Simulation summary

δ-GaSe (P63mc), sheet, 2 layers | r2SCAN+D3(BJ) | E_vac − E_CBM: 3.8 eV; vs experimental value: GaSe (phase not stated): electron affinity 3.35 eV
CoCu (R-3m), (11-20) surface, 6.1 Å film | EAM (force field) | γ_surf: 2.0 J/m2
rhombohedral S2W, 2D sheet, 3-layer-thick film | LDA | calculated electronic band gap: 1.1 eV; vs experimental value: S2W (R3m): optical gap 2.0 eV (nanostructure, 1 layer, 295 K, photoluminescence)
CoNi3Si4, (100)-oriented slab, ca. 8 Å thick, in the ordered crystal's own setting | PW91 | density of states within about 0.2 eV of the Fermi energy: 0.477 states/eV per atom
ordered AlP0.25As0.75 (Amm2) | PW91 | E_form: -0.6 eV/atom
B20 RuSi(001) surface, 9.5 Å thick | r2SCAN (remark: doubtful: it includes the strain energy of another functional's geometry) | γ_surf: 2.3 J/m2
ClCsITl(110) surface (P4mm), 6.8 Å thick | HSE06@PBE | IP: 5.3 eV
phenacite-type Ge3N4(0001) surface, 4.6 Å thick | PBEsol | E_vac − E_CBM: 5.7 eV
AlO4Ta (C2/m) | PBE | E_form: -2.9 eV/atom
LiCaP (P-62m), (10-10) surface, 18.0 Å film | HSE06@PBE | calculated min. direct gap: 1.617 eV
Sr2CaF6 (P-3m1) | HSE06 | calculated min. direct gap: 9.480 eV
ordered Ba0.5Sr0.5TiO3 (P4mm), Fe_Ti (6-fold site), 1-in-6 replacement | PBE0 (remark: doubtful) | calculated widest band gap in the vicinity of the Fermi level: 1.622 eV; vs experimental value: Ba0.5Sr0.5TiO3 (alloy, Pm-3m): optical gap 3.96 eV (film)